Calculated properties

DFT-HSE06 predicts that Cs2TiI3Cl3 (Fmm2) has a calculated electronic band gap of 1.91 eV. HSE06+D3 gives C10H18 (P2_1/c) a calculated electronic band gap of 7.48 eV. DFT-HSE06 predicts that Ba4Sn3Ge9 (Cm) (+1.6% uniaxial strain along [001]) has a calculated electronic band gap of 0.00 eV. In the lab, MnGe (P213) shows a band gap of 0 eV (a metal, no gap). DFT-HSE06 gives MnGe (P2_13) a calculated electronic band gap of 0.00 eV. DFT-PBEsol predicts that Zr3NbFe2 (P4/mmm) has a calculated electronic band gap of 0.00 eV. DFT-PBEsol predicts that BaSrCu2Si2 (P-6m2) (on the lattice of BaSrAu2Si2) has a calculated electronic band gap of 0.00 eV. HSE12s predicts that Fe2AgS4 (Fd-3m) (remark: not the ground state) has a calculated electronic band gap of 0.00 eV. r²SCAN+D3(BJ) gives HfSn2S2Te2Se2 (C2/m) a calculated electronic band gap of 0.00 eV. DFT-HSE06 predicts that LiRuO3 (R-3) has a calculated electronic band gap of 0.24 eV. DFT-PBEsol predicts that Zr6AuSn (Pm-3) has a calculated electronic band gap of 0.00 eV. PBEsol+DMFT gives RbMnAs (P4/nmm) (remark: doubtful: this method may have relaxed the cell to another structure than the given one) a calculated electronic band gap of 0.00 eV. DFT-HSE06 predicts that Pb4P5N3 (R3) has a calculated electronic band gap of 0.00 eV. HSE06+D3 gives C4H8N2O4 (C2/m) a calculated electronic band gap of 4.43 eV. HLE17 gives Cd3GeS3Te (Amm2) (-4.5% biaxial strain in the (001) plane, other dimensions held) a calculated electronic band gap of 1.67 eV. GW (G₀W₀@HSE06) gives InGa2TeSe2 (P3m1) a calculated electronic band gap of 1.25 eV. WC gives Sr4GaSi3 (Pmm2) (+1% uniaxial strain along [001], other dimensions held) a calculated electronic band gap of 0.00 eV. PBEsol+SOC gives PdCo2PtSn2 (P3m1) a calculated electronic band gap of 0.00 eV. When unstrained ZnSe (wurtzite, P63mc) is measured, the band gap is 2.8 eV (300 K, direct). DFT-HSE06 gives wurtzite ZnSe (P63mc) (+1.5% uniaxial strain along [11-20]) a calculated electronic band gap of 2.32 eV. In the lab, CdBr2 (R-3m) shows a band gap of 4.5 eV. QSGW predicts that CdBr2 (I-42d) has a calculated electronic band gap of 5.58 eV. HSE06@PBE predicts that KPbBr3 (Pnma) has a calculated electronic band gap of 4.13 eV. When Au (Fm-3m) is measured, the band gap is 0 eV (a metal, no gap). DFT-HSE06 gives Au a calculated electronic band gap of 0.00 eV. rev-vdW-DF2 gives Ge3Te4 (R-3m) (at 1 GPa) a calculated electronic band gap of 0.00 eV. vdW-DF3-opt2 predicts that Sc3TiSn2N2 (P3m1) has a calculated electronic band gap of 0.00 eV. DFT-HSE06 gives NbTiMoSe6 (P3m1) a calculated electronic band gap of 0.00 eV. vdW-DF2 gives ilmenite NiTiO3 (R-3) a calculated electronic band gap of 1.06 eV. evGW@r²SCAN predicts that MgMn3SeSTe2 (Cm) has a calculated electronic band gap of 2.33 eV. HSE06+D3(BJ) gives TaNb5C3Te6 (Cm) a calculated electronic band gap of 0.00 eV. rVV10 gives C5H6O2 (P2_1/c) (at 1.5 GPa) (remark: doubtful: the cell isn't fully relaxed) a calculated electronic band gap of 2.60 eV. rSCAN gives TiNi2Pt (P4/mmm) (-1.5% biaxial strain in the (001) plane) a calculated electronic band gap of 0.00 eV. AM05 predicts that ZnPbO3 (R32) has a calculated electronic band gap of 0.00 eV. DFT-PBEsol predicts that Ag2ZnSnS4 (I-42m) (at 3 GPa) has a calculated electronic band gap of 0.20 eV. HSEsol gives TaAg5Zn4 (P4/mmm) a calculated electronic band gap of 0.00 eV.